ilmenite NiTiO3 in R-3, Mn substituting for Ti, 7.14% Mn; HSE06 (remark: not the ground state); lattice parameter a: 5.013 Å; c-axis lattice parameter: 13.78 Å; average of the 6 shortest interatomic distances from the doping site: 1.912 Å; relative change in mean atomic volume: -0.423 %
monoclinic calcium scandium selenide CaSc4Se5 in C2/m; PBEsol; lattice parameter a: 12.86 Å; b lattice parameter: 3.866 Å; c-axis lattice parameter: 9.488 Å
rhombohedral intermetallic In6Al7 in R-3m; r²SCAN; lattice parameter a: 5.623 Å; c-axis lattice parameter: 29.74 Å
NbPt12Al3 in P4/mmm; r²SCAN; lattice parameter a: 3.917 Å; c-axis lattice parameter: 15.62 Å
M'-type gadolinium orthotantalate; PBEsol; lattice parameter a: 5.149 Å; b lattice parameter: 5.474 Å; c-axis lattice parameter: 5.331 Å; cell angle beta (conventional cell): 96.95 °; vs measured: a = 5.17 Å (on the paper's own axes)
tetragonal intermetallic Sr2Ag3InGa4 in P-4m2; r²SCAN; lattice parameter a: 4.400 Å; c-axis lattice parameter: 11.53 Å
rhombohedral BiFeO3 in R3c, B substituting for Fe, 1 in 8; r²SCAN; lattice parameter a: 5.535 Å; c-axis lattice parameter: 14.16 Å; average of the 6 shortest interatomic distances from the doping site: 2.175 Å; relative change in mean atomic volume: 0.516 %
tetragonal hafnium germanide Hf3Ge2 in P4/mbm, point defect Na_{Ge}, 1 in 12; r²SCAN; lattice parameter a: 7.193 Å; c-axis lattice parameter: 3.669 Å; average of the 9 shortest interatomic distances from the doping site: 2.882 Å; relative change in mean atomic volume: 1.250 %
cubic strontium copper oxide SrCu7O12 in Im-3; r²SCAN; lattice parameter a: 7.257 Å
rhombohedral ScCuO2, point defect As_{Cu}, 1 in 7; HSE06; lattice parameter a: 3.209 Å; c-axis lattice parameter: 17.34 Å; average of the 2 shortest interatomic distances from the doping site: 2.033 Å; relative change in mean atomic volume: 0.782 %
cubic intermetallic Ir2NiGa in Fm-3m, point defect Mn_{Ir}, 1 in 16; r²SCAN; lattice parameter a: 5.957 Å; average of the 8 shortest interatomic distances from the doping site: 2.555 Å; relative change in mean atomic volume: 0.019 %
tetragonal intermetallic Mg2TiSn in P4/mmm, point defect Cd_{Mg}, 1 in 16; r²SCAN; lattice parameter a: 4.225 Å; c-axis lattice parameter: 4.424 Å; average of the 12 shortest interatomic distances from the doping site: 3.036 Å; relative change in mean atomic volume: 0.007 %